* hexagonal YRu3SnSi (space group P-6m2), (0001) biaxial strain, ε = +3.6%: PBE total magnetic moment per atom 0.02 μ_B/atom
* tetragonal NaSb (space group P4/mmm), same cell size and shape as NaBi: optB88-vdW calculated band gap 0.00 eV; vs experimental value: unstrained NaSb (P21/c): band gap = 0.82 eV
* ordered W0.5Mo0.5Se2, isolated sheet: PBE VBM depth below vacuum 5.18 eV
* MoB-type WB, (001) biaxial strain, ε = -1%: MACE-MPA-0 (machine-learned potential) volume 10.4 Å3/atom; vs experimental value: unstrained WB (I41/amd): volume = 10.27 Å³/atom (diffraction)
* tetragonal WVSi (space group I4mm): PET-OMat-S (machine-learned potential) shear modulus (VRH average) 83.90 GPa, Young's modulus (Voigt–Reuss–Hill average) 222.8 GPa, C11 304.5 GPa, C12 152.5 GPa, C13 164.8 GPa, C33 385.4 GPa
* cubic CsBi2 (space group Fd-3m): SevenNet-l3i5 (machine-learned potential) formation enthalpy -0.30 eV per atom
* wurtzite GeC, from an initial WZ structure: optB88-vdW volume 12.5 Å3/atom
* Hf2WC3 (space group I4/mmm): PBEsol (remark: without LO-TO splitting) top zone-centre optical mode 698 1/cm
* rhombohedral InSbS2 (space group R-3m): PET-OMAD-S (machine-learned potential) B_0 51 GPa
* orthorhombic ScBN2 (space group Amm2): rev-vdW-DF2 formation enthalpy -0.95 eV per atom
* tetragonal V2H (space group I41/amd), (100) biaxial strain, ε = +2%: PBEsol mean density of states in a window of roughly ±0.4 eV centred on E_F 0.744 states/eV per atom
* RbYCr2O6 (space group P4/mmm): LDA D(E_F) 0.415 states/eV per atom, spin polarization ratio near the Fermi energy 96.08 %, largest local magnetic moment (spin contribution) 1.865 Bohr magnetons